Simulation summary

crystal & space group & expt. & functional & remark & highest phonon wavenumber at q = 0 (without LO–TO splitting) [cm-1] \\
\hline
Te & R-3 & Te (crystalline tellurium, P3121): highest zone-centre phonon = 142 cm⁻¹ (Raman scattering) & hybrid DFT (HSE06) & without LO-TO splitting & 160 \\